Computed values

Crystal; Symmetry; Case; Method; Remark; Result; experiment
Cs4Au6S5; P31m; uniaxial [0001] strain of +1.5%; r2SCAN; -; "frequency of the lowest Γ-point optical mode (negative values denote imaginary frequencies) 23.40 1/cm; direction-averaged optical dielectric constant 4.115; mean long-wavelength refractive index 2.029; linear birefringence (e-ray index minus o-ray index) -0.252"; -
TiCu; R-3m; -; r2SCAN; -; formation energy from the elements 0.15 eV per atom; TiCu (P4/nmm): formation enthalpy -22.2 kJ/mol (powder, calorimetry)
wurtzite InSb; P6_3mc; (0001) plane strained biaxially by -0.8%; MACE-MPA-0+D3(BJ) (machine-learned potential); -; frequency of the lowest Γ-point optical mode (negative values denote imaginary frequencies) 31.40 1/cm; -
Sn2C3; R3m; -; LDA; -; electronic DOS in a window of about ±0.2 eV centered on the Fermi energy 0.154 states/eV per atom; -
Cs2ClI; R-3m; -; MACE-MPA-0 (machine-learned potential); -; mean atomic volume 51.1 Å³ per atom; -
AgRu3; Pm-3m; -; LDA; doubtful; frequency of the lowest Γ-point optical mode (negative values denote imaginary frequencies) 103.7 1/cm; -
GaAl2SbAs2; I-4m2; P = 2 GPa; PBE; -; frequency of the lowest Γ-point optical mode (negative values denote imaginary frequencies) 64.29 1/cm; -
Ni4SiGe3; Pm; (001) plane strained biaxially by -2%; PET-OMAD-S (machine-learned potential); -; mean atomic volume 12.6 Å³ per atom; -